compound  symmetry  case  functional  remark  result  lab value
ZnBaBO3F  P-6, hexagonal  -  PBE  -  lattice constant a 5.111 Å; lattice constant c 4.355 Å  a = 5.066 Å
Cs2Zn2Cl3Br3  P-6m2  -  PBE  doubtful  hole mass (harmonic mean over directions) 1.052 m_e  -
SbGaSe2Te  R3m, rhombohedral  nanosheet, 1 monolayer  r²SCAN  doubtful  ionization energy 4.5 eV  -
WTiIr2O8  Immm  -  PBE  -  density of states within about 0.4 eV of the Fermi level 0.336 states/eV per atom  -